Q: What does r2SCAN give for BaGaPO [No. 156]?
A: The volume is 21.8 Å³/atom.

Measurements on PdCu (Pm-3m) find a = 2.99 Å (CsCl type).
Q: What does r2SCAN give for CsCl-type PdCu?
A: The lattice constant a is 2.984 Å, the density is 10.63 g/cm³, the mean distance to the nearest neighbour is 2.584 Å and the shortest distance from Pd to another atom is 2.584 Å.

Q: What does r2SCAN give for Au8Sn intermetallic [No. 139] (remark: doubtful)?
A: The density of states within about 0.2 eV of the Fermi level is 0.268 states/eV per atom.

Q: What does r2SCAN give for Cs2LaBiSe4 (cesium lanthanum bismuth selenide) [No. 10]?
A: The volume is 35.4 Å³/atom.

Experiment gives Li2O (Fm-3m) an optical gap of 6.6 eV (optical absorption).
Task: estimate the rMGGAC result for alpha-lithium oxide.
Answer: theoretical band gap 5.81 eV

Q: What does HSE06 give for Nb3MoAl2C2 (niobium molybdenum aluminum carbide) [No. 156] (remark: doubtful: it includes the strain energy of another functional's geometry)?
A: The formation energy is -0.55 eV/atom.

Q: What does HISS give for Fr2PbCl4 (francium lead chloride) [No. 139]?
A: The elastic Debye temperature is 120.3 K.

Q: What does MACE-MPA-0 (machine-learned potential) give for Pb4SiGe3 [R3m] (remark: without LO-TO splitting)?
A: The highest zone-center phonon frequency is 289 cm-1.